MnFe₅PtNi [Amm2] by MACE-MPA-0 (machine-learned potential) => volume 12.6 Å³/atom
CaPt₂ZnSn [P4/nmm] by DFT (PBEsol) => volume 19.7 Å³/atom
Ru2PdNi3GeSi2 [Ama2], at 6 GPa by r2SCAN meta-GGA => longest distance from Pd to its first shell of neighbours 3.072 Å, change in volume -2.454 %
Ta2Se5 [Pmmn], -3% biaxial strain in the (001) plane by HSE06+D3 (remark: doubtful) => hole mass (harmonic mean over directions) 0.575 m_e
YTaGa [P4/nmm] by DFT (PBEsol) => bulk modulus 95 GPa
Co [R-3m] by r2SCAN meta-GGA => elastic constant C12 203.5 GPa, elastic constant C13 115.6 GPa, elastic constant C33 405.4 GPa, elastic constant C44 90.14 GPa, largest spin moment on one atom 1.869 μB, Poisson's ratio (Hill average) 0.318; vs measured: Co (P63/mmc): ordered moment = 1.71 μB (powder, for Co); Co (hexagonal, P63/mmc): Poisson's ratio = 0.31
Ge₃Se₂Te [P2/m] by PET-OMAD-S (machine-learned potential) => volume 22.9 Å³/atom
CaTlO₆I [P312] by DFT (PBEsol) => theoretical smallest direct gap 1.741 eV
NaLaTi₂O₆ (sodium lanthanum titanate) [P4/mmm], at 5 GPa by r2SCAN meta-GGA => theoretical band gap 2.48 eV
Al₃Ga₃P₂As₄ [P3m1] by DFT (PBEsol) => density 4.111 g/cm³, mean distance to the nearest neighbour 2.411 Å, lattice constant a 3.949 Å, lattice constant c 19.49 Å, mean distance from the Al site to its 4 nearest neighbours 2.417 Å
CuAl₂ (copper dialuminide) [I4/mmm] by HSE06 hybrid DFT => energy of formation -0.09 eV/atom; vs measured: CuAl2 (θ, I4/mcm): formation enthalpy = -40.2 kJ/mol
La2Cu2PbSn [P-6m2], +0.8% biaxial strain in the (0001) plane by PET-OMAD-S (machine-learned potential) (remark: doubtful: it relaxed to a cell whose proportions differ from the given one's by over 8%) => energy relative to the unstrained cell 1.208 meV/atom, mean in-plane stress, positive in tension 1.028 GPa
NaGaTe₂ [P-4m2], (001) plane strained biaxially by +1% by HSE06 hybrid DFT => strain normal to the (001) plane -0.819 %
C₃H₆NSb [C2/c], at 3 GPa by DD-RSH-CAM => theoretical band gap 5.18 eV
KLuO₂ [P6₃/mmc], at 10 GPa by MACE-MPA-0 (machine-learned potential) => volume 14.1 Å³/atom
MnAlB [C2/m] by DFT (PBEsol) => volume 10.2 Å³/atom